First-principles data

According to hybrid DFT (HSE06), cubic CoMn2Ge (space group F-43m, No. 216) (-1% biaxial strain in the (001) plane) has a calculated band gap of 0.00 eV.
At the hybrid DFT (HSE06) level, tetragonal ZnRh5 (space group P4/mmm, No. 123) shows a calculated band gap of 0.00 eV.
Measurements on SiC (P63mc) find a band gap of 2.86 eV (α (mainly 6H), 298 K). According to evGW0@r2SCAN, 6H-SiC (space group P6_3mc, No. 186) has a calculated band gap of 2.93 eV.
At the DFT-PBEsol level, AgCs2SbCl6 double perovskite (space group Fm-3m, No. 225) shows a calculated band gap of 1.12 eV.
When Zn2MgO3 (alloy, P63mc) is measured, the band gap is 3.99 eV (film, optical transmission). At the DFT (r2SCAN) level, trigonal Zn2MgO3 (space group P3m1, No. 156) (at 20 GPa) shows a calculated band gap of 1.98 eV.
At the r2SCAN+rVV10 level, rhombohedral Ta2Ba3O8 (space group R-3m, No. 166) shows a calculated band gap of 5.20 eV.
At the hybrid DFT (HSE06) level, SrZrO3 (space group C2/m) shows a calculated band gap of 5.30 eV.
Experiment gives CaGaSi (phase not stated) a band gap of 0 eV (a metal, no gap). At the HSE12+SOC level, CaGaSi (space group Pmmm) shows a calculated band gap of 0.00 eV.
According to DD-r2SCANH, monoclinic Mo2WSSe5 (space group Cm, No. 8) has a calculated band gap of 1.42 eV.
At the DFT-PBEsol level, trigonal AlGa5P2Sb4 (space group P3m1, No. 156) shows a calculated band gap of 0.00 eV.
According to hybrid DFT (HSE06), rhombohedral GaIn3Cd2O8 (space group R-3m, No. 166) has a calculated band gap of 2.59 eV.
According to HSEsol+SOC, orthorhombic La2SrO4 (space group Cmcm, No. 63) has a calculated band gap of 3.97 eV.
At the TASK level, AgPb2Br5 (space group C2/c) (at 1 GPa) shows a calculated band gap of 3.04 eV.
According to hybrid DFT (HSE06), cubic AlSr2AsO6 (space group Fm-3m, No. 225) has a calculated band gap of 3.44 eV.
Experimentally, unstrained Ta (Im-3m) has a band gap of 0 eV (a metal, no gap). According to hybrid DFT (HSE06), Ta (space group Im-3m) (-1% biaxial strain in the (111) plane) has a calculated band gap of 0.00 eV.
At the revTPSS level, hexagonal PdPt (space group P6_3/mmc, No. 194) (on the lattice of PtAu) shows a calculated band gap of 0.00 eV.
According to r2SCAN0, tetragonal Li4Cs2Br5Cl (space group I-42m, No. 121) has a calculated band gap of 6.93 eV.
At the DD-RSH-CAM level, rhombohedral CdCN2 (space group R-3m, No. 166) (+0.8% biaxial strain in the (11-20) plane) shows a calculated band gap of 4.36 eV.
At the hybrid DFT (HSE06) level, Sr3CaHg2Ge2 (space group P-4m2) shows a calculated band gap of 0.24 eV.
At the r2SCANh level, rhombohedral RhAg2RbF6 (space group R-3, No. 148) (+0.8% biaxial strain in the (11-20) plane) shows a calculated band gap of 3.24 eV.
At the DFT (LDA) level, tetragonal Al3BN2P2 (space group P-4m2, No. 115) shows a calculated band gap of 0.17 eV.
At the DFT (r2SCAN) level, trigonal ZnMg2As2 (space group P3m1, No. 156) (-2.25% biaxial strain in the (0001) plane) shows a calculated band gap of 0.93 eV.
According to rev-vdW-DF2, orthorhombic Sr3BaH4P4 (space group Imm2, No. 44) has a calculated band gap of 1.19 eV.
At the DFT (r2SCAN) level, BaAu2B2 (space group I4/mmm) (on the lattice of BaRh2B2) shows a calculated band gap of 0.00 eV.
According to rSCAN, orthorhombic Al4PAs3 (space group Pmm2, No. 25) has a calculated band gap of 1.65 eV.
At the hybrid DFT (HSE06) level, orthorhombic Ni2LaPC (space group Cmcm, No. 63) shows a calculated band gap of 0.00 eV.
According to N12-SX, monoclinic CoC2N2SeS (space group Cm, No. 8) (remark: doubtful: the run may have ended in a false, metastable or unconverged electronic or spin state) has a calculated band gap of 1.87 eV.
According to B3PW91, rhombohedral InCdAsS (space group R3m, No. 160) (-0.75% uniaxial strain along [0001]) has a calculated band gap of 1.11 eV.
When InAgS2 (chalcopyrite, I-42d) is measured, the band gap is 1.87 eV (direct). According to DFT (r2SCAN), tetragonal InAgS2 (space group P-4m2, No. 115) has a calculated band gap of 0.65 eV.
At the HISS+SOC level, orthorhombic W3Ta2Mo (space group Cmm2, No. 35) shows a calculated band gap of 0.00 eV.
According to LDA (VWN), Y2ScGaN4 (space group Pmmm) (on the lattice of Y2ScInN4) has a calculated band gap of 0.32 eV.
At the HSEsol level, trigonal Al2SrH2 (space group P-3m1, No. 164) (on the lattice of SrGa2H2) shows a calculated band gap of 0.00 eV.